formula	symmetry	case	expt.	theory	remark	result
trigonal SiGe	P3m1	ε_[11-20] = +1.2%, uniaxial	Si0.5Ge0.5 (diamond-type random alloy, Fd-3m): highest zone-centre phonon 490 cm⁻¹ (film, 300 K, Raman scattering)	Tersoff (force field)	without LO-TO splitting	highest phonon wavenumber at q = 0 (without LO–TO splitting) 504 cm⁻¹
LiZn2InS4	I-42m	at 0.5 GPa	-	CHGNet 0.3.0 (machine-learned potential)	-	mean atomic volume 21.4 Å3/atom
delta-tungsten mononitride	-	+3% biaxial strain in (0001), no Poisson relaxation	-	WC	-	electronic density of states near the Fermi level (within about 0.2 eV) 0.540 states/eV per atom; avg. Fermi velocity vF 6.691 10⁵ m/s; elastic strain energy 44.29 meV per atom; mean biaxial stress (tension positive) 22.68 GPa
trigonal CdZn3S4	P3m1	-0.75% (10-10) biaxial strain	-	PBE	-	c lattice constant 12.86 Å; D_calc 4.242 g/cm³; avg. NN distance rNN 2.369 Å; shortest Zn–neighbor distance in the first coordination shell 2.340 Å; maximum first-shell Zn–neighbour separation r_max 2.388 Å; strain along the (10-10) plane normal 0.659 %
rhombohedral Al4PAs3	R3m	-	-	PBEsol	-	D_calc 3.387 g/cm³; avg. NN distance rNN 2.423 Å; a 3.980 Å; c lattice constant 38.99 Å; average nearest-neighbor distance at the 4-coordinate Al site 2.437 Å
trigonal YAl5N6	P-3m1	-	-	rSCAN	-	reciprocal of the direction-averaged inverse hole effective mass 0.488 m0
monoclinic Ga5ScN6	Cm	-	-	GFN1-xTB (tight binding)	without LO-TO splitting	highest phonon wavenumber at q = 0 (without LO–TO splitting) 552 cm⁻¹
PbZnSe2	P-6m2	-	-	PBE+D3(BJ)	-	formation enthalpy -0.34 eV per atom